{"compound": "AlAg2Y", "space_group": "Fm-3m", "method": "PBEsol", "volume [Å³ per atom]": 19}
{"compound": "rock-salt lead telluride", "method": "r²SCAN+rVV10", "volume [Å³ per atom]": 34, "lab value": "volume = 33.73 Å³/atom (diffraction)"}
{"compound": "body-centered cubic rubidium", "method": "PBEsol+D3(BJ)", "volume [Å³ per atom]": 79, "lab value": "volume = 88.70 Å³/atom (90 K, diffraction)"}
{"compound": "A15 Mo3Ge", "space_group": "Pm-3n", "method": "LAK", "volume [Å³ per atom]": 16}
{"compound": "Mg4TeSe3", "space_group": "Cm", "method": "LDA", "volume [Å³ per atom]": 27}
{"compound": "wurtzite gallium nitride", "space_group": "P63mc", "system": "-2% uniaxial strain along [0001]", "method": "Stillinger-Weber (force field)", "volume [Å³ per atom]": 11, "lab value": "unstrained GaN (P63mc): volume = 11.52 Å³/atom (diffraction)"}
{"compound": "SnSi3", "space_group": "P3m1", "system": "-1.6% biaxial strain in the (0001) plane", "method": "vdW-DF-cx", "volume [Å³ per atom]": 23}
{"compound": "SrCd2As2", "space_group": "P-3m1", "method": "PET-OMAD-S (machine-learned potential)", "volume [Å³ per atom]": 25}
{"compound": "rock-salt TiC", "space_group": "Fm-3m", "method": "PBE", "volume [Å³ per atom]": 10, "lab value": "volume = 10.13 Å³/atom (diffraction)"}
{"compound": "AuCu3-type Pd3Lu", "method": "LDA", "volume [Å³ per atom]": 16, "lab value": "volume = 16.43 Å³/atom (diffraction)"}
{"compound": "TiNbMoAl5", "space_group": "P4/mmm", "method": "r²SCAN", "volume [Å³ per atom]": 16}
{"compound": "1T-NbTe2", "space_group": "P-3m1", "method": "PBEsol", "volume [Å³ per atom]": 25, "lab value": "NbTe2 (C2/m): volume = 26.20 Å³/atom (diffraction)"}
{"compound": "MoSi3C4", "space_group": "P3m1", "method": "LDA", "volume [Å³ per atom]": 11}
{"compound": "YSc2InN4", "space_group": "Cmmm", "method": "PBEsol", "volume [Å³ per atom]": 12}
{"compound": "magnesite (MgCO3)", "space_group": "R-3c", "system": "+0.8% biaxial strain in the (10-10) plane", "method": "PET-MAD-S 1.6 (machine-learned potential)", "volume [Å³ per atom]": 9, "lab value": "unstrained MgCO3 (R-3c): volume = 9.31 Å³/atom (diffraction)"}
{"compound": "InPtLi2", "space_group": "F-43m", "method": "LDA", "volume [Å³ per atom]": 15}